Calculated properties

| Formula | Symmetry | Case | Method | Result | observed |
|---|---|---|---|---|---|
| CsCl-type RhIn | Pm-3m | Fe atom occupying an In lattice site, 1 out of 16 | DFT-r2SCAN | lattice constant a 3.192 Å; mean distance from the doped site to its 8 nearest neighbours 2.721 Å; change in volume per atom -1.159 % | - |
| Ir2Rh3Pt2 | P-1 | - | DFT-r2SCAN | lattice constant a 3.848 Å; lattice constant b 4.723 Å; lattice constant c 6.087 Å; density 17.99 g/cm³; mean distance to the nearest neighbour 2.693 Å; mean distance from Pt to its 12 nearest neighbours 2.727 Å | - |
| Bi2Ge3O9 | P63/m | - | r2SCAN+D3(BJ) | lattice constant a 6.966 Å; lattice constant c 9.829 Å | a = 7.006, c = 9.786 Å (diffraction) |
| perovskite SmScO3 | - | - | DFT-PBEsol | lattice constant a 5.725 Å; lattice constant b 7.898 Å; lattice constant c 5.504 Å; density 6.494 g/cm³; mean distance to the nearest neighbour 2.119 Å; shortest distance between two atoms 2.078 Å | a = 5.762, b = 7.967, c = 5.534 Å (diffraction, on the paper's own axes) |